We ran HSE06@PBE on the (11-20) surface of MgCd2Te3 [P3m1] (9.3 Å film) and found that its computed band-gap energy is 2.34 eV. We ran PBE0 on InGa₂Al₂P₂As₃ [Pm] and found that its computed band-gap energy is 2.40 eV. When chalcopyrite In₀.₅Ga₀.₅P is calculated with HSE06@PBE, the computed band-gap energy is 1.96 eV. In the lab, In0.5Ga0.5P (alloy, F-43m) shows a band gap of 1.9 eV (298 K, direct, random alloy (disordered Ga/In)). We ran rev-vdW-DF2 on a free-standing 2D crystal of GeSb₂Se₂Te₂ [R3m] (1 layer) (remark: doubtful: the gap is so narrow that the bands may be crossed or inverted) and found that its computed band-gap energy is 0.14 eV. When the (11-20) surface of GeSi5 [P3m1] (7.8 Å film, hydrogen-capped) is calculated with revTPSS, the computed band-gap energy is 1.23 eV. We ran HSE06@PBE on Zr2Si2SO7 [Cm] and found that its computed band-gap energy is 4.44 eV. When CaMgF₄ [P4/mmm] is calculated with PBE, the computed band-gap energy is 6.16 eV. We ran PBE on YPtSb [F4̄3m] (remark: doubtful: the gap is so narrow that the bands may be crossed or inverted) and found that its computed band-gap energy is 0.09 eV. In experiments on it, the band gap is 0.16 eV (high-temperature resistivity).